First-principles data

Formula; Symmetry; Case; Method; Remark; Result; measured
ordered LiTa0.5Nb0.5O3; R-3, No. 148; -; DFT (r2SCAN); -; electron effective mass m* 0.65 m_0; -
NbZrPb2O6; P4/mmm, No. 123; ε_[110] = +1.5%, uniaxial; DFT (PBEsol); -; mean transverse normal strain -0.537 %; -
Au2P3; C2/m, No. 12; +4.5% strain along the [001] axis, no transverse cell relaxation; hybrid DFT (HSE06); -; computed energy band gap 0.3 eV; -
Al2LaYO6; P21/c, No. 14; -; HSE06@PBE; -; computed energy band gap 5.0 eV; -
ordered W0.25Mo0.75; P2/m, No. 10; under biaxial strain of +1.5% in the (001) plane, other dimensions fixed; DFT (PBE); -; density of states N(E) averaged over approximately EF ± 0.2 eV 0.595 states/eV per atom; -
LaYO3; P3m1; +2.4% uniaxial strain along [1-100], other dimensions held; DFT (PBE); -; static εr 27; LaYO3 (Pnma): static permittivity = 29 (film, La2O3 and Y2O3 combined 1:1)
GeSi2N4; Cc; +0.8% uniaxial strain along [100]; mBJ; -; computed minimum direct band gap 4.516 eV; -
ordered Al2Hf0.5Ti0.5O5; Amm2, No. 38; -; DFT (PBEsol); -; formation enthalpy -3.2 eV atom⁻¹; -
WHfO5; I4mm, No. 107; -; PET-MAD-S 1.6 (machine-learned potential); without LO-TO splitting; highest Γ-point phonon frequency 1036 1/cm; -
TaInSn2O6; P4/mmm, No. 123; -; DFT (PBEsol); -; computed minimum direct band gap 1.696 eV; -
wurtzite GaN; P63mc, No. 186; cell parameters taken from AlN; DFT-LDA; -; computed energy band gap 2.7 eV; unstrained GaN (wurtzite, P63mc): band gap = 3.4 eV (optical)
Ni4CoSi10; I4/m, No. 87; -; PET-OMat-S (machine-learned potential); -; bulk modulus B 144 GPa; -
PtFeB; Fmmm, No. 69; -; DFT (PBE); -; total magnetic moment per atom 0.8 μ_B/atom; -
InFe3O6; R3; -; DFT (PBEsol); -; volume 10 A^3/atom; -
AgLiCO3; P21/c, No. 14; ordered, space group P21, 83% unlike pairs; DFT (PBEsol); -; formation enthalpy -1.3 eV atom⁻¹; -
ordered Sn0.0625Ge0.0625Si0.875; P-42m, No. 111; (001) biaxial strain, ε = -0.8%; PET-OMat-S (machine-learned potential); -; "strain energy per atom 1.300 meV atom⁻¹; direction-averaged in-plane stress σip (positive for tension) -1.224 GPa"; -
W2ZnCaO8; P2, No. 3; -; DFT (PBEsol); doubtful; electron effective mass m* 2.96 m_0; -
Ta5ZrC6; P-3m1, No. 164; -; revTPSS; -; density of states N(E) averaged over approximately EF ± 0.4 eV 0.296 states/eV per atom; -
ordered Sn0.5Ge0.5Se2; -; two-dimensional crystal; PBE+D3; -; IP 5.8 eV; -
Pb4C3Ge; P-4m2, No. 115; at 6 GPa; DFT (r2SCAN); -; "length of lattice vector a 3.787 Å; unit-cell parameter c 11.33 Å; ρ 9.583 g/cm^3; average nearest-neighbor distance 2.325 Å; distance from germanium to the closest atom in its first coordination shell 2.636 Å; distance from Ge to its farthest first-shell neighbor 2.636 Å"; -
PtTi3Si4; Pm, No. 6; (001) biaxial strain, ε = +2%; revTPSS; -; density of states N(E) averaged over approximately EF ± 0.2 eV 0.660 states/eV per atom; -
Sn3Ag; P-6m2, No. 187; -; DFT (PBE); -; computed energy band gap 0.0 eV; -
WNbTiHfN4; P2/m, No. 10; -; PET-OMat-S (machine-learned potential); -; bulk modulus B 293 GPa; -
h-BN; -; +1.6% strain along the [1-100] axis, no transverse cell relaxation; non-SCC DFTB+LJ (tight binding); -; electron effective mass m* 0.59 m_0; -